Computed values

Crystal  Symmetry  System  Method  Remark  Result  lab value
Y2Pt4AgAl3  No. 115  substitutional Zn on the Al site (8-fold site), 6.67% Zn substitution  DFT-PBEsol  -  density of states within about 0.4 eV of the Fermi level 0.451 states/eV per atom  -
Co2AgAl3  No. 123  -  DFT-r2SCAN  -  density of states within about 0.4 eV of the Fermi level 0.444 states/eV per atom  -
Li2PdBr6  No. 162  -  SevenNet-l3i5+D3(BJ) (machine-learned potential)  -  bulk modulus 18 GPa  -
Co2Ni7  -  thin (11-20)-oriented layer, approx. thickness: 8 Å, orientation: {211} (parent cubic basis)  optB88-vdW  -  density of states within about 0.2 eV of the Fermi level 1.323 states/eV per atom; spin polarisation near the Fermi level -73.72 %; largest spin moment on one atom 1.749 μB  -
Cd3Zn2Te5  Cm  -  DFT-r2SCAN  -  hole mass (harmonic mean over directions) 0.237 m_e; shear modulus (Hill average) 17.54 GPa; Young's modulus (Hill average) 46.39 GPa; Poisson's ratio (Hill average) 0.322; longitudinal speed of sound in a polycrystal 3.437 km/s; transverse speed of sound in a polycrystal 1.760 km/s  -
ZnIn2S4  No. 186  isolated sheet, 2-layer stack  DFT-HSE06  doubtful: the k-points may have missed a band edge, or a crossing of bands  calculated smallest direct gap 0.208 eV  ZnIn2S4 (hexagonal layered, P63mc): band gap 2.88 eV (few layers, 20 layers, optical absorption)
AgAt  F-43m  (110) surface, 14.1 Å film  DFT-PBEsol  doubtful: the cells may differ in a second way, such as a distortion that only some of them made, so their differences needn't come from the stated change  electron affinity 4.62 eV  -
Sr8Ag  No. 139  (001)-oriented surface, 4.4 Å thick film  HISS  -  work function 2.56 eV  -
SrMg2Pt  No. 63  (001)-oriented surface, 8.1 Å thick film  r2SCAN+SOC  doubtful: it includes the strain energy of another functional's geometry  surface energy 0.76 J/m2  -
Sc3GaO  No. 194  (10-10)-oriented surface, 21.0 Å thick film  r2SCAN+rVV10  -  surface energy 1.51 J/m2  -
KLiZnTe2  No. 119  (100)-oriented surface, 13.0 Å thick film  r2SCAN+D3(BJ)-ATM  -  surface energy 0.50 J/m2  -
Hf2Pt2AlSb  No. 43  -  DFT (LDA)  -  calculated widest gap near the Fermi level 0.963 eV; calculated gap between filled and empty levels 0.963 eV  -